Calculated properties

We ran r²SCAN+rVV10 on CuAu-ordered copper aluminum sulfide and found that its average volume per atom is 18.1 Å³ per atom. Measurements on CuAlS2 (I-42d) find a volume of 18.57 Å³/atom (diffraction).
We ran r²SCAN+rVV10 on SrAg3Au2 (P4/nmm, no. 129) and found that its average volume per atom is 22.6 Å³ per atom.
When Ti16Nb4N20H (P-4, no. 81) (NSP calculation) is calculated with r²SCAN, the average volume per atom is 9.6 Å³ per atom.
We ran r²SCAN on Sr7GeN6 (Pbcn, no. 60) and found that its average volume per atom is 18.7 Å³ per atom. In the lab, it shows a volume of 18.76 Å³/atom (293 K, diffraction).